Calculated properties

orthorhombic BaBr₂ in Pnma
functional: r2SCAN0
energy of formation: -2.66 eV per atom
measured: formation enthalpy -758 kJ/mol (298 K)

H1 Li1 O1 in P4/nmm
functional: r2SCAN
calculated least direct gap: 4.83 eV

Mg2Si in Fm-3m
functional: optB86b-vdW
lattice constant a: 6.341 Å
measured: a = 6.34 Å (300 K)

Eu1 Mn1 O3 in Pnma
functional: BEEF-vdW
net moment: 0.61 μB per atom

Tl3TaS4 in I-43m
functional: RPBE
volume: 33.0 Å³ per atom
measured: volume 28.20 Å³/atom (diffraction)

rhombohedral Sb in R3̄m
functional: vdW-DF-cx
elastic constant C33: 50.7 GPa
elastic constant C44: 41.7 GPa
elastic constant C66: 38.8 GPa
measured: C33 44.9 GPa (α-As type), C44 39.3 GPa (single crystal, 295 K), C66 34.2 GPa (single crystal, ultrasonic pulse echo)

Re4Si7 in Cm
functional: PBE
energy of formation: -0.41 eV per atom

zinc-blende HgSe in F4̄3m, on the r2SCAN+rVV10 structure
functional: RPA
bulk modulus: 54 GPa
measured: bulk modulus 48.3 GPa

O3 Se1 Zn1 in Pbca
functional: r2SCAN0
volume: 13.3 Å³ per atom
measured: volume 13.40 Å³/atom (diffraction)

defect stannite HgIn₂Te₄
functional: LAK
elastic constant C33: 35.4 GPa
elastic constant C44: 17.5 GPa
elastic constant C66: 23.5 GPa
measured: C33 44.7 GPa (defect stannite, single crystal, 77 K, ultrasonic), C44 21.4 GPa (defect stannite, single crystal, 77 K or room temperature, ultrasonic pulse superposition), C66 24.1 GPa (defect stannite, single crystal, ultrasonic pulse superposition)

ZrSe3 in P21/m
functional: PBE0
calculated band gap: 2.00 eV
measured: optical gap 1.25 eV (ZrSe3 type)

C14 NbMn₂
functional: r2SCAN
volume: 14.7 Å³ per atom

Fe2B2O5 in P-1
functional: rVV10
remark: in its own antiferromagnetic order
net moment: 0.00 μB per atom

2-MnP₄ in P1̄
functional: AM05
calculated least direct gap: 0.60 eV
measured: MnP4 (monoclinic 8-layer (8L), C2/c): band gap 0.28 eV (single crystal, thermal gap, twice the resistivity activation energy, resistivity vs temperature)

Ag2 Rb1 S4 Sb1 in P3₂21
functional: vdW-DF3-opt2
volume: 26.4 Å³ per atom
measured: volume 26.49 Å³/atom (diffraction)

RuB2-type OsB₂
functional: HSEsol
energy of formation: -0.28 eV per atom

C15 LaRu₂
functional: PBE0
spin moment of La: 0.00 μB
spin moment of Ru: 0.00 μB

Mn3 Sn1 in P6₃/mmc
functional: LDA
bulk modulus: 190 GPa
measured: bulk modulus 64.5 GPa (hexagonal kagome, antiferromagnetic, single crystal, 300 K, resonant ultrasound spectroscopy)

Ba1 O5 Sm2 Zn1 in Pnma
functional: HSE06+D3
static permittivity: 20.1
measured: static permittivity 18.5 (ceramic, microwave frequency (GHz))

spinel Co₃O₄
functional: vdW-DF3-opt2
volume: 9.3 Å³ per atom
measured: volume 9.43 Å³/atom (296 K, diffraction)

orthorhombic YFeO3 in Pnma
functional: r2SCAN
energy of formation: -2.81 eV per atom

γ-CuBr
functional: AM05
energy of formation: -0.19 eV per atom
measured: formation enthalpy -104.6 kJ/mol, or -0.5421 eV/atom (sphalerite)

cubic Ag₂MoO₄
functional: r2SCAN+D4
volume: 14.2 Å³ per atom
measured: volume 14.45 Å³/atom (298 K, diffraction)

alpha-SrSiO₃ in C2/c
functional: HSE06+D3
energy of formation: -3.21 eV per atom
measured: formation enthalpy -371.2 kcal/mol (single crystal, 298 K)